First-principles data

rVV10 predicts that C4H12F4O2Se2Sn2 (P-1, No. 2) (at 4 GPa) has a volume of 10.1 Å^3/atom.
rVV10 gives ReMo4S9Te (Cm, No. 8) ((001)-plane biaxial strain: -0.8%) a volume of 19.3 Å^3/atom.
DFT (PBEsol) predicts that YWO4 (Cmmm) (+1.5% biaxial strain in the (010) plane) has a volume of 13.2 Å^3/atom.
r2SCAN meta-GGA predicts that Ag2Pd9Cr (P4/mmm, No. 123) (ferromagnetic) has a volume of 15.3 Å^3/atom.
WC gives InAg6Al (P4/mmm) a volume of 17.1 Å^3/atom.
DFT-LDA predicts that ordered GaP0.2As0.8 (Imm2, No. 44) ((001)-plane biaxial strain: +1.5%) has a volume of 22.2 Å^3/atom.
DFT (PBEsol) gives PdZrSi (Pnma, No. 62) (at 6 GPa) a volume of 15.6 Å^3/atom.
SevenNet-0 (machine-learned potential) gives indium(I) selenide (In2Se) (Pnnm, No. 58) (at 4 GPa) a volume of 25.9 Å^3/atom.
r2SCAN meta-GGA predicts that Ru3YSi2 (P6/mmm, No. 191) ((10-10)-plane biaxial strain: -2%) has a volume of 15.6 Å^3/atom.
DFT (PBEsol) predicts that Cu4Ta3 (I4/mmm, No. 139) has a volume of 14.1 Å^3/atom.
DFT (PBEsol) predicts that Sn6Ba (Cmcm, No. 63) has a volume of 33.2 Å^3/atom.
r2SCAN meta-GGA gives SnPd2 (Cmc2_1, No. 36) a volume of 17.2 Å^3/atom.
PET-OMat-S (machine-learned potential) predicts that CrCu2Ag2Te4 (C2/m, No. 12) has a volume of 22.6 Å^3/atom.
SevenNet-l3i5 (machine-learned potential) predicts that TiBa2O3H (Immm, No. 71) has a volume of 15.9 Å^3/atom.
DFT-LDA gives IrCs2Br5 (P4/mmm, No. 123) a volume of 32.6 Å^3/atom.
HSE06 hybrid DFT predicts that B2 neptunium monotelluride has a volume of 27.1 Å^3/atom.
DFT (PBEsol) predicts that Bi5Ti3In (P6/mmm, No. 191) has a volume of 27.1 Å^3/atom.
r2SCAN meta-GGA predicts that AlCdLiTe3 (Cm, No. 8) has a volume of 31.7 Å^3/atom.
MACE-MPA-0 (machine-learned potential) predicts that MnNi2Sb (Pm-3m, No. 221) ((001)-plane biaxial strain: -2.4%) has a volume of 14.4 Å^3/atom. Experimentally, unstrained MnNi2Sb (Fm-3m) has a volume of 13.50 Å³/atom (diffraction).
HSE06 hybrid DFT gives VFeGa (I4mm) a volume of 12.1 Å^3/atom.
DFT (PBEsol) predicts that GaIr3La2Si4 (P-4m2, No. 115) (at 3 GPa) has a volume of 17.3 Å^3/atom.
r2SCAN+D3(BJ) predicts that ordered InTe0.5Se0.5 (P-3m1, No. 164) has a volume of 32.8 Å^3/atom.
DFT (PBEsol) gives PbZnY (P6_3/mmc, No. 194) ((11-20)-plane biaxial strain: -0.75%) a volume of 23.1 Å^3/atom.
rev-vdW-DF2 gives MnHgCl6 (C2/m, No. 12) a volume of 23.8 Å^3/atom.
BLYP+D3 predicts that ZnLiNaS2 (P3m1, No. 156) ((0001)-plane biaxial strain: +0.75%) has a volume of 18.4 Å^3/atom.
PET-MAD-S 1.6 (machine-learned potential) predicts that Hf2CAs (P6_3/mmc, No. 194) ((0001)-plane biaxial strain: +2%) has a volume of 16.2 Å^3/atom.
r2SCAN+D3(BJ) predicts that C18H10Cl2N2O4 (P21/c) (at 2 GPa) has a volume of 9.1 Å^3/atom. As measured, C18H10Cl2N2O4 (P21/c) at ambient pressure has a volume of 10.73 Å³/atom (305 K, diffraction).
r2SCAN meta-GGA gives PtSiCSn (Pmm2) a volume of 17.2 Å^3/atom.
r2SCAN meta-GGA predicts that AuAgRb2Cs2P2 (C2, No. 5) has a volume of 33.3 Å^3/atom.
DFT (PBEsol) predicts that wurtzite indium antimonide (uniaxially strained by -2.4% along [0001]) has a volume of 34.2 Å^3/atom. As measured, unstrained InSb (F-43m) has a volume of 34.12 Å³/atom (diffraction).
DFT (PBEsol) predicts that Pt3SnTe8 (P2/m, No. 10) has a volume of 25.5 Å^3/atom.
N12 gives SnTi2N (P6_3/mmc, No. 194) ((0001)-plane biaxial strain: -1%) a volume of 13.9 Å^3/atom.